* gallium aluminum nitride (Ga₅AlN₆) (P31m), (10-10)-oriented surface, 4.8 Å thin film: PBE0@PBE electron affinity 3.54 eV
* alpha-cristobalite GeO₂: hybrid DFT (HSE06) theoretical smallest direct gap 5.106 eV; vs experiment: GeO2 (rutile, P42/mnm): band gap 4.6 eV (single crystal, spectroscopic ellipsometry)
* ordered Hf₀.₅Zr₀.₅C (P-6m2), (11-20)-oriented surface, 10.0 Å thin film: PW91 (remark: doubtful: it includes the strain energy of another functional's geometry) surface energy 3.48 J/m²
* GeSb₂SeTe₃ (R3m), two-dimensional crystal, 1-layer-thick film: DFT (LDA) (remark: doubtful) electron affinity 4.98 eV
* iridium nickel silicide (IrNiSi₂) (Pmm2), (1 1 0)-oriented surface, 8.9 Å thin film: DFT (PBEsol) surface energy 1.33 J/m²
* copper tin oxide (CuSnO₂) (P4mm), two-dimensional crystal, 1-layer-thick film: RPBE+D3 (remark: doubtful) density of states within about 0.2 eV of the Fermi level 0.246 states/eV per atom
* AlAsGaSb (R3m): DFT (r2SCAN) electron effective mass 0.10 electron masses
* AlB2-type B₂Ti, neutral hydrogen interstitial (Hᵢ), periodic cell with 24 atoms: rSCAN density of states within about 0.4 eV of the Fermi level 0.163 states/eV per atom